DFT results

DFT (LDA) gives B$_{6}$As (boron subarsenide) [R-3m, no. 166] (remark: doubtful) an orientationally averaged effective hole mass (harmonic average) of 0.783 m₀.
DFT-PBEsol predicts that NaPbTiBiO6 [F-43m] has a volume per atom of 13.0 Å3/atom.
PET-OMat-S+D3(BJ) (machine-learned potential) predicts that C$_{6}$Cl$_{2}$N$_{2}$S$_{4}$ [P2$_{1}$/c, no. 14] (+1.2% biaxial strain in the (001) plane) (remark: doubtful: it relaxed to a cell whose proportions differ from the given one's by over 8%) has a volume per atom of 16.9 Å3/atom. In the lab, unstrained C6Cl2N2S4 (P21/c) shows a volume of 16.90 Å³/atom (293 K, diffraction).
DFT-PBEsol predicts that Sc2ZnSb4 [P-4m2] has a volume per atom of 23.4 Å3/atom.
DFT-r2SCAN predicts that ruthenium platinum nickel silicide (RuPtNi$_{4}$Si$_{6}$) [Pmm2, no. 25] has a volume per atom of 12.2 Å3/atom.
MN12-SX predicts that Al6Si5 [R-3c] has a theoretical direct band gap of 1.389 eV and an orientationally averaged effective hole mass (harmonic average) of 0.388 m₀.
EAM (force field) predicts that Co2PtFe8 [C2/m] has a volume per atom of 11.5 Å3/atom.
DFT-r2SCAN gives CdCuZn2O4 [P2/m] (at 4 GPa) a DOS near E$_{F}$ (about ±0.2 eV) of 0.415 states/eV per atom.